Compound & Space group & Case & experimental value & Functional & Remark & Calculated band gap [eV] \\
\hline
SnO & Pnma & - & SnO (P4/nmm): band gap = 0.7 eV (indirect, approximate) & HSE06 hybrid DFT & - & 2.20 \\
Ca$_3$Cd$_2$Cu$_2$P$_4$ & P$\bar{3}$m1, No. 164 & - & - & evGW0@r2SCAN & - & 1.03 \\
nitrogen & R$\bar{3}$c, No. 167 & - & N2 (Pa-3): optical gap = 8.5 eV (film, 6 K, VUV absorption) & GW (G0W0@r2SCAN) & - & 13.58 \\
AgBaLuS$_3$ & Cmcm, No. 63 & - & - & AM05 & - & 1.55 \\
Ag$_2$GeSe$_2$Te$_2$Zn & C2, No. 5 & in the unit cell of Ag$_2$ZnSiSe$_2$Te$_2$ & - & optB86b-vdW & doubtful: the gap is so narrow that the bands may be crossed or inverted & 0.03 \\
YAu2InAl & P4/nmm & - & - & LAK & - & 0.00 \\
MgHg2ZnTe4 & Pmm2 & - & - & AM05 & - & 0.65 \\
AlMg$_2$NaS$_3$Se & Cm, No. 8 & - & - & CAM-B3LYP & - & 6.94 \\